Computed values

compound & symmetry & system & expt. & theory & remark & result \\
\hline
Ce2HfO6 & P-3m1 & -3% uniaxial strain along [0001] & - & B3LYP & - & calculated min. direct gap 3.510 eV \\
monoclinic fergusonite LuNbO$_{4}$ & - & -1% strain applied along the [010] axis & - & r2SCAN & - & calculated min. direct gap 4.185 eV \\
CCsN & Pmmn, no. 59 & - & - & PBEsol & - & calculated min. direct gap 5.128 eV \\
BGa$_{2}$In$_{3}$Sb$_{6}$ & P3m1, no. 156 & - & - & M11 & doubtful & calculated min. direct gap 2.631 eV \\
Ga4Se3S & P63mc & at 1.5 GPa & - & HSE06+D3 & - & calculated min. direct gap 1.997 eV \\
ordered Sn$_{0.375}$Ge$_{0.625}$Te & Cm, no. 8 & - & - & HSE06 & - & calculated min. direct gap 0.289 eV \\
La$_{4}$O$_{8}$Pt & Cmmm, no. 65 & - & - & evGW0@r²SCAN & - & calculated min. direct gap 3.702 eV \\
BaBF5 & Pmn21 & - & - & HSE06 & - & calculated min. direct gap 9.887 eV \\
beta-InSe & - & under +3.6% shear between [1-100] and [11-20] & InSe (P63/mmc): band gap = 1.34 eV (as the energy of the lowest free exciton, at 17 K, by optical absorption, on a single crystal) & evGW@r²SCAN & - & calculated min. direct gap 1.541 eV \\
CrMo$_{2}$Si$_{6}$ & C222, no. 21 & - & - & r2SCAN & - & calculated min. direct gap 0.464 eV \\
Li2In2Te3S & C2 & - & - & GW (G₀W₀@r²SCAN) & - & calculated min. direct gap 2.639 eV \\
AgCl$_{3}$ & R-3m, no. 166 & - & - & PBEsol0 & - & calculated min. direct gap 2.727 eV \\
Cd$_{2}$S$_{2}$Se$_{3}$TeZn$_{4}$ & Cm, no. 8 & uniaxial ε_[001] = +2%, ε$_{⊥}$ = 0 & - & HSE06 & - & calculated min. direct gap 1.651 eV; strain energy E$_{s}$ 2.530 meV/atom; uniaxial stress (+ tensile, − compressive) 1.864 GPa \\
Li2CdSnS4 & I-42m & - & Li2CdSnS4 (orthorhombic, Pmn21): band gap = 3.26 eV & PBEsol & - & calculated min. direct gap 1.858 eV \\
BFS & Amm2, no. 38 & - & - & HSE06+D3 & - & calculated min. direct gap 4.067 eV \\
Br$_{2}$FLa & P6$_{3}$/mmc, no. 194 & - & - & LDA & - & calculated min. direct gap 3.573 eV \\
beta-CCuNS & P6$_{3}$mc, no. 186 & under +1.12% shear between [0001] and [11-20] & CCuNS (rhombohedral beta-CCuNS, R3m): smallest direct gap = 3.84 eV (film, UV-vis absorption) & DD-r²SCANH & - & calculated min. direct gap 4.205 eV \\
CF$_{2}$Sc$_{2}$ & R-3m, no. 166 & - & - & TASK & - & calculated min. direct gap 2.159 eV \\
C$_{14}$H$_{14}$N$_{4}$O$_{4}$ & P-1, no. 2 & under 1 GPa & - & rVV10 & - & calculated min. direct gap 1.626 eV \\
HgSbP & R3m & on the lattice of HgAsP & - & HISS+SOC & doubtful: it relaxed to a cell whose proportions differ from the given one's by over 8% & calculated min. direct gap 1.377 eV \\
GeS$_{2}$ & I-42d, no. 122 & -1% biaxial strain parallel to (100) & - & GLLB-SC & - & calculated min. direct gap 4.452 eV \\
bixbyite O$_{3}$Sc$_{2}$ & - & - & band gap = 6.0 eV (cubic) & r2SCAN & - & calculated min. direct gap 4.421 eV \\
Cs$_{2}$S$_{4}$SrZn$_{2}$ & C2/m, no. 12 & - & - & RS-DDH & - & calculated min. direct gap 4.035 eV \\
Br & Cmce, no. 64 & - & - & PBEsol+D3 & - & calculated min. direct gap 1.225 eV \\